First-principles data

CoBiS (Pmn21) was studied in DFT-LDA, where its wavenumber of the lowest-lying optical phonon at the Brillouin zone centre (negative if imaginary) equals 89.49 cm^-1.
Within PBEsol+DMFT, WFe5 (P-62m) (on the lattice of WNi5) is found to have a max. long-lived d moment (PM state) of 0.499 Bohr magnetons, a largest instantaneous d-shell moment m_inst of 1.869 Bohr magnetons and a QP mass enhancement of 1.592.
Within LAK, Cu3N (Pm-3m) (+1.5% biaxial strain in the (001) plane) is found to have a cell volume per atom of 14.8 A^3/atom. When unstrained Cu3N (Pm-3m) is measured, the volume is 13.87 Å³/atom (diffraction).
TiAu4Ag (C2/m) was studied in optB88-vdW (remark: doubtful: the cells may differ in a second way, such as a distortion that only some of them made, so their differences needn't come from the stated change), where its average DOS within approximately ±0.2 eV of the Fermi level equals 0.583 states/eV per atom.
Sc6CuAuIn4 (I4/mmm) (+3% biaxial strain in the (001) plane) was studied in r²SCAN, where its average DOS within approximately ±0.4 eV of the Fermi level equals 0.698 states/eV per atom, its elastic strain energy equals 6.582 meV/atom and its average in-plane normal stress (+ tensile, − compressive) equals 1.754 GPa.
Within HSE06+D3(BJ), GaS (R-3m) (+2.25% shear strain between [1-100] and [0001]) is found to have a calculated energy gap of 2.41 eV. Experimentally, GaS (3-layer polytype, R-3m) has a band gap of 2.55 eV (film, room-temperature photoluminescence).
Cu2SnCl6 (R3) (+3% biaxial strain in the (0001) plane) was studied in HSE06+D3(BJ) (remark: without LO-TO splitting), where its top zone-centre optical mode equals 299 cm^-1.
SrRh2Sb2 (P3221) was studied in DFT-LDA, where its average DOS within approximately ±0.4 eV of the Fermi level equals 0.337 states/eV per atom.
Within PET-OMat-S (machine-learned potential), V5Fe2Ru (Cmmm) is found to have a cell volume per atom of 12.6 A^3/atom.
Hf2PtS6 (P-3m1) (-1% uniaxial strain along [11-20]) was studied in HSE06+D3, where its wavenumber of the lowest-lying optical phonon at the Brillouin zone centre (negative if imaginary) equals 16.48 cm^-1.
TaPdSi (P-62m) (on the lattice of ZrPdSi) was studied in GGA-PBEsol, where its average DOS within approximately ±0.2 eV of the Fermi level equals 0.838 states/eV per atom.
Within r²SCAN, AgCuIn2Se4 (I-4) (remark: without LO-TO splitting) is found to have a top zone-centre optical mode of 211 cm^-1.
Within DD-RSH-CAM, Ca2MgPAs (Cmc21) is found to have a calculated energy gap of 2.29 eV.
Within GGA-PBEsol, CrPt5 (P4/mmm) is found to have a bulk modulus of 286 GPa.
Pb3Nb2O8 (R-3m) (on the lattice of Ba3Nb2O8) was studied in GGA-PBEsol (remark: without LO-TO splitting), where its top zone-centre optical mode equals 853 cm^-1.
Within GGA-PBEsol, Mg2BeZn3Te6 (P3m1) is found to have a C13 of 28.19 GPa, a C33 of 88.34 GPa, a C44 of 15.21 GPa, an isotropic Poisson ratio (VRH) of 0.316, a speed of sound (longitudinal, polycrystalline) of 3.795 km s⁻¹ and a shear sound speed (polycrystalline) of 1.967 km s⁻¹.
Within HSE, Mo2Ru (P4/mmm) is found to have a calculated energy gap of 0.00 eV.
Within OFR2, Mg2Cd3S3Se2 (R3m) (+3% biaxial strain in the (0001) plane, other dimensions held) is found to have a calculated Eg (direct) of 1.129 eV.
Hf2ZrVN4 (Pmmm) (on the lattice of Hf2ZrTiN4) was studied in r2SCAN+D3(BJ), where its magnetic moment per atom equals 0.27 μB/atom.
Within r²SCAN, ordered Al0.5In0.5P0.25As0.75 (C2/m) (+1.2% biaxial strain in the (001) plane) is found to have a wavenumber of the lowest-lying optical phonon at the Brillouin zone centre (negative if imaginary) of 42.22 cm^-1.
Mo2Co2PtNi (P4/mmm) was studied in r²SCAN, where its cell volume per atom equals 13.0 A^3/atom.
Within mBEEF, TaIr5 (Cmmm) (-0.75% biaxial strain in the (001) plane) is found to have a cell volume per atom of 14.0 A^3/atom.
Ag2CdGeSeTe3 (Cm) (+2% uniaxial strain along [100], other dimensions held) was studied in GGA-PBEsol, where its wavenumber of the lowest-lying optical phonon at the Brillouin zone centre (negative if imaginary) equals 29.22 cm^-1.
ordered Cs0.5Rb0.5LiS (P4mm) was studied in SG4, where its C13 equals 14.07 GPa, its C33 equals 25.86 GPa, its C44 equals 12.83 GPa, its isotropic Poisson ratio (VRH) equals 0.219, its speed of sound (longitudinal, polycrystalline) equals 3.502 km s⁻¹ and its shear sound speed (polycrystalline) equals 2.100 km s⁻¹.